DFT results

According to DFT (PBE), an isolated sheet of TeO2 (remark: doubtful) has a me* of 0.61 m0.
At the DFT-LDA level, Rb2VPAs (Immm) shows a DOS(EF) of 0.414 states/eV per atom, a spin polarization ratio near the Fermi energy of 28.64 % and a largest single-site spin moment (m_max) of 2.037 μ_B.
According to DFT (PBE), orthorhombic KNbO3 has a theoretical minimum direct band gap of 2.815 eV.
According to HSE06 hybrid DFT, BaCaTi2O6 (P4/mmm) (+5.4% shear strain between [110] and [001]) has a theoretical minimum direct band gap of 3.518 eV.
At the DFT (PBE) level, Ir2NiCu (P-6m2) (remark: doubtful) shows a net magnetization of 0.40 Bohr magnetons per atom.
At the PBE+U level, MnHfNb2O8 (P2) shows an E_f of -3.15 eV/atom.
According to DFT (PBEsol), HfWZr2Si4 (Pm) has a smallest first-neighbour distance of hafnium of 2.686 Å and a largest Hf–ligand distance in the first coordination shell of 2.851 Å.
According to DFT (PBEsol), Ga3P2As (P3m1) ([1-100]–[0001] shear strain: +3.6%) has a direction-averaged hole mass mh (harmonic mean) of 0.169 m0, an elastic strain energy of 3.816 meV atom⁻¹ and a shearing stress of 1.638 GPa.
At the CHGNet 0.3.0+D3(BJ) (machine-learned potential) level, ordered Hf0.5Zr0.5O2 (P21) (ε_biax = -3.6% in the (001) plane) shows an elastic strain energy of 27.54 meV atom⁻¹ and a mean in-plane stress (negative in compression) of -10.58 GPa.
At the PET-OMat-S (machine-learned potential) level, RuNi3Si4 (R3) shows an E_f of -0.50 eV/atom.
According to CHGNet 0.3.0 (machine-learned potential), In5GaAl2N8 (Cm) (-3.6% biaxial strain in the (001) plane, other dimensions held) has an elastic strain energy of 36.13 meV atom⁻¹ and a mean in-plane stress (negative in compression) of -12.75 GPa.
At the DFT (PBEsol) level, NaFeZr2O6 (Amm2) (remark: not the ground state) shows a mass density of 4.283 g/cm³, an avg. NN distance rNN of 2.010 Å, a cell parameter a of 8.096 Å, a b-axis length of 5.612 Å, a unit-cell edge length c of 6.098 Å and an average distance from the Na site to its 7 nearest neighbors of 2.738 Å.
At the DFT (PBEsol) level, CsCl-type BeCo shows a V/N of 8.4 Å³/atom. Experiment gives it a volume of 8.85 Å³/atom (diffraction).
According to rigid-ion Morse (force field), Li8SiGeO8 (Amm2) (-0.5% [010] uniaxial strain) has a V/N of 9.5 Å³/atom.
At the r2SCAN meta-GGA level, PbGe4 (I-4m2) (ε_biax = +3.6% in the (001) plane) shows a theoretical bandgap energy of 0.00 eV.
According to DFT (PBEsol), Pd2Ni2GeSi3 (Pm) has a smallest first-neighbour distance of germanium of 2.330 Å and a largest Ge–ligand distance in the first coordination shell of 2.525 Å.